At the SevenNet-0 (machine-learned potential) level, AgZnPtSb (space group F-43m, #216) (remark: without LO-TO splitting) shows a maximum zone-center phonon frequency (no LO-TO splitting) of 103 cm^-1. At the DFT-r2SCAN level, Ta2Ru (space group I4/mmm) (remark: without LO-TO splitting) shows a maximum zone-center phonon frequency (no LO-TO splitting) of 204 cm^-1. At the DFT-PBEsol level, PtRh5 (space group P4/mmm, #123) (in the unit cell of Pd5Pt) (remark: without LO-TO splitting) shows a maximum zone-center phonon frequency (no LO-TO splitting) of 204 cm^-1. At the PET-MAD-S 1.6 (machine-learned potential) level, CsFrAt2 (space group P4/mmm, #123) (remark: without LO-TO splitting) shows a maximum zone-center phonon frequency (no LO-TO splitting) of 52 cm^-1. At the DFT-HSE06 level, Co2Zn2Ge (space group P-3m1) (-1.6% uniaxial strain along [11-20]) (remark: without LO-TO splitting) shows a maximum zone-center phonon frequency (no LO-TO splitting) of 303 cm^-1. At the DFT-PBEsol level, Co3BeTa2 (space group R-3m, #166) (in the unit cell of Ta2BeNb3) (remark: without LO-TO splitting) shows a maximum zone-center phonon frequency (no LO-TO splitting) of 267 cm^-1. According to MACE-MPA-0 (machine-learned potential), MoSi4C5 (space group P3m1, #156) (remark: without LO-TO splitting) has a maximum zone-center phonon frequency (no LO-TO splitting) of 849 cm^-1. At the DFT-r2SCAN level, Hg2B (space group P-3m1) (remark: without LO-TO splitting) shows a maximum zone-center phonon frequency (no LO-TO splitting) of 585 cm^-1. At the DFT-r2SCAN level, M-YTaO4 (space group C2/c) (remark: without LO-TO splitting) shows a maximum zone-center phonon frequency (no LO-TO splitting) of 820 cm^-1. Measurements on it find a highest zone-centre phonon of 825 cm⁻¹ (powder, Raman at room temperature). According to DFT-PBEsol, SrSnS2 (space group P21/m) (remark: without LO-TO splitting) has a maximum zone-center phonon frequency (no LO-TO splitting) of 239 cm^-1. According to DFT-r2SCAN, ordered Sn0.125Si0.875 (space group Cmm2, #35) (remark: without LO-TO splitting) has a maximum zone-center phonon frequency (no LO-TO splitting) of 519 cm^-1. According to DFT-r2SCAN, ordered Ta0.5Nb0.5 (space group Fd-3m, #227) (remark: without LO-TO splitting) has a maximum zone-center phonon frequency (no LO-TO splitting) of 203 cm^-1. According to DFT (LDA), Bi3O4Br (space group P4/mmm) (remark: without LO-TO splitting) has a maximum zone-center phonon frequency (no LO-TO splitting) of 502 cm^-1. According to DFT-HSE06, CdCuAs (space group P63mc, #186) (in the unit cell of CuZnAs) (remark: without LO-TO splitting) has a maximum zone-center phonon frequency (no LO-TO splitting) of 244 cm^-1. At the DFT-r2SCAN level, CuBO2 (space group I-42d) (remark: without LO-TO splitting) shows a maximum zone-center phonon frequency (no LO-TO splitting) of 940 cm^-1. According to rVV10, PbCl4 (space group C2/c) (at 3 GPa) (remark: without LO-TO splitting) has a maximum zone-center phonon frequency (no LO-TO splitting) of 320 cm^-1.